DFT results

Calculations on BaPtGa3 [I4mm] with GGA-PBEsol yield a near-Fermi-level density of states (DOS, window half-width ≈ 0.2 eV) of 0.487 states/eV per atom, a G_H of 31.06 GPa, an E_VRH of 81.50 GPa, an elastic stiffness constant C11 of 111.2 GPa, an elastic stiffness constant C12 of 36.14 GPa and an elastic stiffness constant C13 of 61.48 GPa. With HSE, we obtain for SnCu3 [P63/mmc] (under biaxial strain of -1.5% in the (11-20) plane) a lowest optical-branch frequency at the BZ center (negative for an imaginary mode) of 83.54 cm⁻¹. With r2SCAN+rVV10, we obtain for gallium germanium telluride [C2/m] ([100] axis strained uniaxially by +2.25%) a lowest optical-branch frequency at the BZ center (negative for an imaginary mode) of 40.95 cm⁻¹. With HSE03, we obtain for silver aluminium oxide [P3m1] a calculated direct gap E_g,dir of 3.159 eV. Calculations on Al4GaP2As3 [I-4m2] with DFT-LDA (remark: without LO-TO splitting) yield an ω_max(Γ) of 439 cm⁻¹. With r²SCAN, we obtain for RbReCl6 [R-3] (-0.5% biaxial strain in the (10-10) plane) a lowest optical-branch frequency at the BZ center (negative for an imaginary mode) of 44.61 cm⁻¹. Calculations on Bi2RuLiO6 [R3] with HSE (remark: not the ground state) yield a largest single-site spin moment (m_max) of 1.744 Bohr magnetons. With SOGGA11, we obtain for half-Heusler PtTiGe ([001] axis strained uniaxially by +1%) a volume per atom of 18 Å3/atom. With CHGNet 0.3.0 (machine-learned potential), we obtain for Zn4O3S [I-42m] a volume per atom of 14 Å3/atom. With PBE0, we obtain for pyrochlore indium digermanate a volume per atom of 10 Å3/atom. Measurements on In2Ge2O7 (C2/m) find a volume of 12.73 Å³/atom (300 K, diffraction). Calculations on SnMg2GeSe6 [R3] with HSE yield a calculated direct gap E_g,dir of 0.869 eV. Calculations on CoNi4 [Immm] with SCAN (remark: doubtful: it includes the strain energy of another functional's geometry) yield a formation energy per atom of 0.0 eV atom⁻¹. Calculations on CaIrN [P42/mmc] with SCAN+rVV10 yield a formation energy per atom of -0.7 eV atom⁻¹. With r²SCAN, we obtain for ZnMg3O4 [C2/m] (under biaxial strain of -1.6% in the (010) plane) a longest O bond length in the first coordination shell of 2.131 angstrom and a strain along the (010) plane normal of 0.881 %. With r²SCAN, we obtain for W3Ta8Mo [Immm] (at 16 GPa) a longest W bond length in the first coordination shell of 2.780 angstrom and a volumetric change of -5.867 %. Calculations on Ni2Ta [Cmmm] (at the lattice parameters of TaRh2) with GGA-PBEsol yield a lowest optical-branch frequency at the BZ center (negative for an imaginary mode) of -46.07 cm⁻¹.